DFT results

Ca$_{3}$GaO (Pm$\bar{3}$m, No. 221), -0.8% (001) biaxial strain | HSEsol | density of states within about 0.2 eV of the Fermi level 0.525 states/eV per atom
Na3As (P63/mmc) | PET-OMAD-S (machine-learned potential) | volume 24.9 Å³ per atom; vs experiment: volume = 25.17 Å³/atom (diffraction)
MgZn$_{2}$Sc$_{2}$O$_{6}$ (R3m, No. 160), keeping the MgZn$_{2}$In$_{2}$O$_{6}$ lattice | HSE | calculated band gap 4.00 eV
ZrAuGa (F$\bar{4}$3m, No. 216) | SevenNet-l3i5 (machine-learned potential) (remark: without LO-TO splitting) | highest zone-center phonon 167 cm⁻¹
LaGaIn$_{2}$O$_{6}$ (R$\bar{3}$, No. 148) | r²SCAN | density 6.175 g/cm³ | mean distance to the nearest neighbour 2.085 Å | lattice constant a 5.398 Å | lattice constant c 17.08 Å | mean distance from the Ga site to its 6 nearest neighbours 2.026 Å
Hf$_{5}$Ga$_{2}$C$_{3}$ (R$\bar{3}$m, No. 166), 8 GPa | r²SCAN (remark: without LO-TO splitting) | highest zone-center phonon 653 cm⁻¹
Ti$_{2}$WIn (P4/mmm, No. 123) | GGA-PBEsol | resistivity times mean free path, ρλ (mean over directions) 13.56 10⁻¹⁶ Ω m² | resistivity times mean free path, ρλ (in the basal plane) 13.32 10⁻¹⁶ Ω m² | resistivity times mean free path, ρλ (along c) 14.08 10⁻¹⁶ Ω m² | Poisson's ratio (Hill average) 0.290 | longitudinal speed of sound in a polycrystal 5.003 km/s | transverse speed of sound in a polycrystal 2.722 km/s
HfZr$_{2}$PbO$_{8}$ (I$\bar{4}$2m, No. 121), 10 GPa | r²SCAN | static dielectric constant 43.8
SrAg$_{4}$ (I4/mmm, No. 139) | r²SCAN | density of states within about 0.2 eV of the Fermi level 0.312 states/eV per atom | Drude plasma energy (mean over directions) 5.808 eV | Drude plasma energy (in the basal plane) 5.937 eV | Drude plasma energy (along c) 5.539 eV | resistivity times mean free path, ρλ (mean over directions) 14.24 10⁻¹⁶ Ω m² | resistivity times mean free path, ρλ (in the basal plane) 13.47 10⁻¹⁶ Ω m²
Sr$_{2}$SnO$_{4}$ (Cmce, No. 64), -2% (100) biaxial strain | mBEEF | volume 14.7 Å³ per atom
VPt$_{2}$Al (Fm$\bar{3}$m, No. 225) | r²SCAN | magnetic moment 0.59 μB per atom
YNbO$_{4}$ (I4$_{1}$/amd, No. 141), applied [100]–[001] shear of +1.5% | GGA-PBEsol | static dielectric constant 13.1